Calculations on MoCo<sub>2</sub> in Immm with DFT-PBEsol yield a lowest optical phonon at the zone centre (negative if imaginary) of 150.0 cm⁻¹.
With DFT (r2SCAN), we obtain for K2FeGeTe4 in I-42m (+1% uniaxial strain along [001]) (remark: doubtful) a lowest optical phonon at the zone centre (negative if imaginary) of -262.5 cm⁻¹.
Calculations on LaMnGa in P4/nmm with DFT-PBEsol (remark: not the ground state) yield a lowest optical phonon at the zone centre (negative if imaginary) of 74.20 cm⁻¹.
With DFT-PBEsol, we obtain for BeMgZn<sub>2</sub>Te<sub>4</sub> in P-42m a lowest optical phonon at the zone centre (negative if imaginary) of 52.78 cm⁻¹.
With hybrid DFT (HSE06), we obtain for Cs2PtCl2Br2 in Pmm2, no. 25 ((001) biaxial strain, ε = -1%) a lowest optical phonon at the zone centre (negative if imaginary) of 47.05 cm⁻¹.
Calculations on In<sub>2</sub>AlAs<sub>2</sub>P in Cm with PET-OMat-S (machine-learned potential) yield a lowest optical phonon at the zone centre (negative if imaginary) of 59.53 cm⁻¹, a mean lattice thermal conductivity at 300 K of 16.89 W/(m K) and a mean lattice thermal conductivity at 300 K with a single isotope of each element of 16.91 W/(m K).
Calculations on ordered Mg<sub>0.75</sub>Zn<sub>0.25</sub>S in R-3m with DFT-PBEsol yield a lowest optical phonon at the zone centre (negative if imaginary) of 85.54 cm⁻¹, a mean electronic relative permittivity of 6.361, a long-wavelength refractive index (mean over directions) of 2.522 and a birefringence (extraordinary less ordinary index) of -0.040.
With DFT (r2SCAN), we obtain for SrScAgSe3 in Cmcm a lowest optical phonon at the zone centre (negative if imaginary) of 39.08 cm⁻¹, a mean electronic relative permittivity of 7.555 and a long-wavelength refractive index (mean over directions) of 2.749.
With PET-MAD-S 1.6 (machine-learned potential), we obtain for K3NaZn2Se4 in Cm a lowest optical phonon at the zone centre (negative if imaginary) of 60.53 cm⁻¹.
With MACE-MPA-0 (machine-learned potential), we obtain for SrNi<sub>2</sub>As<sub>2</sub> in I4/mmm a lowest optical phonon at the zone centre (negative if imaginary) of -30.10 cm⁻¹.
With DFT-PBEsol, we obtain for ZnS in P3m1 a lowest optical phonon at the zone centre (negative if imaginary) of 33.10 cm⁻¹.
With MACE-MPA-0 (machine-learned potential), we obtain for ZrPd<sub>2</sub>Au in I4/mmm a lowest optical phonon at the zone centre (negative if imaginary) of 115.0 cm⁻¹.
With DFT-PBEsol, we obtain for NbMoCu in P4/nmm a lowest optical phonon at the zone centre (negative if imaginary) of 96.84 cm⁻¹.
With PET-OMat-S (machine-learned potential), we obtain for Cd4Co in I4/m a lowest optical phonon at the zone centre (negative if imaginary) of 47.59 cm⁻¹.
Calculations on Y2Ir2In in Immm with DFT-PBEsol yield a lowest optical phonon at the zone centre (negative if imaginary) of 83.63 cm⁻¹, an electron-phonon coupling constant λ of 0.579 and an electrons' mean free path at 300 K of 3.952 nm.
With PET-OMAD-S (machine-learned potential), we obtain for In2Al2NP3 in Pmm2 a lowest optical phonon at the zone centre (negative if imaginary) of 65.20 cm⁻¹.
With hybrid DFT (HSE06), we obtain for TiNbGaAl in Pmmm a lowest optical phonon at the zone centre (negative if imaginary) of 169.2 cm⁻¹.
With vdW-DF, we obtain for Cu<sub>2</sub>SiS<sub>3</sub> in Cmc2<sub>1</sub> a lowest optical phonon at the zone centre (negative if imaginary) of 60.48 cm⁻¹.
With DFT-PBEsol, we obtain for calcite-type zinc carbonate (-1% biaxial strain parallel to (11-20)) a lowest optical phonon at the zone centre (negative if imaginary) of 144.3 cm⁻¹, a mean lattice thermal conductivity at 300 K of 5.393 W/(m K), a lattice thermal conductivity across the c axis at 300 K of 5.341 W/(m K), a lattice thermal conductivity along the c axis at 300 K of 5.495 W/(m K) and a mean lattice thermal conductivity at 300 K with a single isotope of each element of 5.473 W/(m K). When ZnCO3 (R-3c) is measured, the thermal conductivity is 3.47 W/(m K) (polycrystal, 308 K, Birch-type apparatus on machined disks). When unstrained ZnCO3 (R-3c) is measured, the thermal conductivity is 3.43 W/(m K) (polycrystal, 97% dense, 308 K, steady state). When unstrained ZnCO3 (smithsonite, R-3c) is measured, the thermal conductivity is 2.56 W/(m K) (298 K).
With PET-MAD-S 1.6 (machine-learned potential), we obtain for Rh<sub>2</sub>Cu<sub>3</sub> in R-3m (+1% biaxial strain parallel to (0001)) a lowest optical phonon at the zone centre (negative if imaginary) of 74.27 cm⁻¹.
Calculations on RbK2ScCl6 in R-3, no. 148 (uniaxially strained by +1.5% along [11-20], zero transverse strain) with DFT-PBEsol yield a lowest optical phonon at the zone centre (negative if imaginary) of 55.96 cm⁻¹, a mean electronic relative permittivity of 2.584 and a long-wavelength refractive index (mean over directions) of 1.607.
With DFT-PBEsol, we obtain for ThCr2Si2-type SrCo<sub>2</sub>Si<sub>2</sub> (-0.5% biaxial strain parallel to (001)) a lowest optical phonon at the zone centre (negative if imaginary) of 163.4 cm⁻¹.
Calculations on CaSrGe in F-43m with DFT (r2SCAN) yield a lowest optical phonon at the zone centre (negative if imaginary) of 138.2 cm⁻¹, a mean lattice thermal conductivity at 300 K of 3.125 W/(m K) and a mean lattice thermal conductivity at 300 K with a single isotope of each element of 3.159 W/(m K).
Calculations on BSi2As in I-42d (-0.75% biaxial strain in the (001) plane) with DFT (r2SCAN) yield a lowest optical phonon at the zone centre (negative if imaginary) of 158.7 cm⁻¹.
With PET-OMat-S (machine-learned potential), we obtain for ZrTi<sub>2</sub>Pd<sub>3</sub>Si<sub>3</sub> in P3m1 a lowest optical phonon at the zone centre (negative if imaginary) of 80.01 cm⁻¹.
Calculations on KCdP in P6<sub>3</sub>/mmc with GAM yield a lowest optical phonon at the zone centre (negative if imaginary) of 42.31 cm⁻¹.
With DFT-PBEsol, we obtain for Al<sub>5</sub>N<sub>2</sub>As<sub>2</sub>Sb in R3m a lowest optical phonon at the zone centre (negative if imaginary) of 33.43 cm⁻¹.
With DFT (r2SCAN), we obtain for ZrPd<sub>3</sub>Au<sub>2</sub> in Cmmm (-2% biaxial strain parallel to (001)) a lowest optical phonon at the zone centre (negative if imaginary) of 80.21 cm⁻¹.
With DFT (r2SCAN), we obtain for Ru<sub>5</sub>Ge in P2/m (+2% [010] uniaxial strain, lateral dimensions fixed) a lowest optical phonon at the zone centre (negative if imaginary) of 32.50 cm⁻¹.
With hybrid DFT (HSE06), we obtain for Ti<sub>2</sub>TaMo<sub>3</sub> in Cmmm a lowest optical phonon at the zone centre (negative if imaginary) of 111.5 cm⁻¹.
With DFT-PBEsol, we obtain for Cd<sub>2</sub>Zn<sub>5</sub>Te<sub>7</sub> in R3m a lowest optical phonon at the zone centre (negative if imaginary) of 19.72 cm⁻¹.
Calculations on AgCu2In in Ama2 with PET-MAD-S 1.6 (machine-learned potential) yield a lowest optical phonon at the zone centre (negative if imaginary) of 60.53 cm⁻¹.